{"formula": "InSc2N3", "sg": "I4/mmm", "case": "biaxial ε_∥ = +1.5%, (001) plane", "xc": "DFT-LDA", "V/N [Å3/atom]": 11.6}
{"formula": "PbSnHfBa3O9", "sg": "P3m1", "xc": "MACE-MPA-0+D3(BJ) (machine-learned potential)", "V/N [Å3/atom]": 15.0}
{"formula": "Cs2Cd2SPo2", "sg": "C2/m", "case": "+3% uniaxial strain along [001]", "xc": "B1WC", "theoretical bandgap energy [eV]": 1.77}
{"formula": "PtIrScMg", "sg": "F-43m", "xc": "r2SCAN meta-GGA", "Poisson's ratio (Hill)": 0.391}
{"formula": "Co2WTa3", "sg": "Fmm2", "case": "+1.5% equibiaxial strain in (001), other strain components zero", "xc": "EAM (force field)", "lowest q = 0 optical phonon frequency ν_opt (minus sign if imaginary) [cm-1]": 80.28}
{"formula": "Na2CdPbO4", "sg": "I-42m", "xc": "GGA-PBEsol", "theoretical bandgap energy [eV]": 0.84}
{"formula": "Ga4Mn", "sg": "Im-3m", "case": "+2% equibiaxial strain in (001), other strain components zero", "xc": "DFT-LDA", "DOS near E_F (about ±0.4 eV) [states/eV per atom]": 0.522, "maximum spin magnetic moment on a single atom [μB]": 0.930, "observed": "unstrained Ga4Mn (cubic PtHg4 type, Im-3m): ordered moment 0.8 μB (for Mn, 1.5 K, neutron powder diffraction)"}
{"formula": "Pd2PtTe3Se3", "sg": "R3", "xc": "HSE06 hybrid DFT", "enthalpy of formation [eV per atom]": -0.39}
{"formula": "SnOs2Ti", "sg": "Fm-3m", "xc": "rSCAN", "V/N [Å3/atom]": 15.6}
{"formula": "Sn2As2Te5", "sg": "Cm", "xc": "OFR2", "remark": "doubtful", "DOS near E_F (about ±0.2 eV) [states/eV per atom]": 0.198}
{"formula": "Zn3Hg2MgTe6", "sg": "P3m1", "case": "-1.2% strain applied along the [0001] axis", "xc": "HSE06 hybrid DFT", "a [angstrom]": 4.487, "cell length c [angstrom]": 21.83, "ρ_calc [g/cm³]": 6.053, "⟨d_NN⟩ [angstrom]": 2.707, "minimum distance from Hg to its nearest neighbors [angstrom]": 2.794, "d_max from Hg to its first coordination shell [angstrom]": 2.810}
{"formula": "Hg3Te2F2", "sg": "I213", "xc": "r2SCAN meta-GGA", "enthalpy of formation [eV per atom]": -0.81}
{"formula": "GaMgLiO3", "sg": "Imm2", "case": "fixed LiMgInO3 cell", "xc": "ωB97X", "theoretical bandgap energy [eV]": 9.06}
{"formula": "Na2AsInTe4", "sg": "P2/m", "xc": "MACE-MPA-0 (machine-learned potential)", "enthalpy of formation [eV per atom]": -0.46}
{"formula": "Sn4SiGe5", "sg": "R3m", "case": "P = 1 GPa", "xc": "PET-OMAD-S (machine-learned potential)", "remark": "without LO-TO splitting", "highest optical phonon frequency at Γ [cm-1]": 366}
{"formula": "CaAs2N4", "sg": "Cc", "xc": "BEEF-vdW", "enthalpy of formation [eV per atom]": 0.04}